Simulation summary

With DFT-LDA, we obtain for trigonal Ti$_{4}$S$_{5}$Se$_{3}$ [P3m1] (P3m1-ordered, unlike-pair fraction 10%) an electronic density of states near the Fermi level (within about 0.4 eV) of 0.449 states/eV per atom.

With revTPSS, we obtain for Ta4WTiC6 [C2/m] an electronic density of states near the Fermi level (within about 0.4 eV) of 0.326 states/eV per atom.

With DFT-LDA, we obtain for orthorhombic Ta$_{3}$NbC$_{4}$ [Fmmm] an electronic density of states near the Fermi level (within about 0.4 eV) of 0.322 states/eV per atom.

With DFT (PBE), we obtain for Ba8Bi2AsP [Amm2] an electronic density of states near the Fermi level (within about 0.4 eV) of 0.607 states/eV per atom.

With rev-vdW-DF2, we obtain for monoclinic MoSn$_{3}$S$_{8}$ [Pm] an electronic density of states near the Fermi level (within about 0.4 eV) of 0.249 states/eV per atom.

Calculations on tetragonal CrMn$_{2}$GaN [P4/mmm] (P4/mmm-ordered, unlike-pair fraction 33%) with DFT-LDA yield an electronic density of states near the Fermi level (within about 0.4 eV) of 0.966 states/eV per atom, a spin polarization near the Fermi level of 4.22 %, a largest on-site spin moment of 1.017 μ_B and an energy per atom referenced to the Pmm2 atomic arrangement of 0.108 meV atom⁻¹.

Calculations on GeSiCSn [P3m1] with DFT (PBE) yield an electronic density of states near the Fermi level (within about 0.4 eV) of 0.295 states/eV per atom.

Calculations on monoclinic Pd$_{2}$PSb$_{2}$Cl [P2$_{1}$] with DFT (PBEsol) yield an electronic density of states near the Fermi level (within about 0.4 eV) of 0.293 states/eV per atom.

Calculations on orthorhombic Ba$_{3}$ZrNb$_{2}$O$_{9}$ [Cmmm] with DFT (PBEsol) yield an electronic density of states near the Fermi level (within about 0.4 eV) of 0.196 states/eV per atom.

When WFeB (Pnma) is measured, the ordered moment is 0.8 μB (for Fe, 8 K, neutron powder diffraction). With DFT (PBE), we obtain for orthorhombic WFeB [Fmmm] an electronic density of states near the Fermi level (within about 0.4 eV) of 0.660 states/eV per atom and a largest on-site spin moment of 1.945 μ_B.

With DFT-LDA, we obtain for hexagonal MgZn [P6$_{3}$/mmc] (biaxial ε$_{∥}$ = -2%, (0001) plane) an electronic density of states near the Fermi level (within about 0.4 eV) of 0.304 states/eV per atom.

With DFT (PBE), we obtain for ReMn2Cu3Al6 [C2/m] an electronic density of states near the Fermi level (within about 0.4 eV) of 0.482 states/eV per atom, a spin polarization near the Fermi level of -23.49 % and a largest on-site spin moment of 2.405 μ_B.

With PBE+D3(BJ), we obtain for trigonal Mo$_{2}$Re$_{2}$S$_{7}$Se [P3m1] an electronic density of states near the Fermi level (within about 0.4 eV) of 0.406 states/eV per atom.

In experiments on V2O3 (phase not stated), the ordered moment is 1.2 μB (for V, antiferromagnetic phase). With DFT (PBE), we obtain for orthorhombic vanadium sesquioxide [Pnma] an electronic density of states near the Fermi level (within about 0.4 eV) of 0.652 states/eV per atom, a spin polarization near the Fermi level of 65.09 % and a largest on-site spin moment of 1.654 μ_B.

With DFT (PBE), we obtain for Nb7Co6 [R-3m] (-0.75% biaxial strain in the (0001) plane) an electronic density of states near the Fermi level (within about 0.4 eV) of 1.113 states/eV per atom, an E$_{strained}$ − E$_{unstrained}$ of 2.136 meV atom⁻¹ and an average in-plane stress (tensile positive) of -2.945 GPa.

Measurements on unstrained PtFe (chemically ordered) find an ordered moment of 2.8 μB (for Fe, neutron diffraction). Calculations on PtFe [R-3m] (-2% biaxial strain in the (0001) plane) with r2SCAN meta-GGA (remark: not the ground state) yield an electronic density of states near the Fermi level (within about 0.4 eV) of 0.825 states/eV per atom and a largest on-site spin moment of 2.953 μ_B.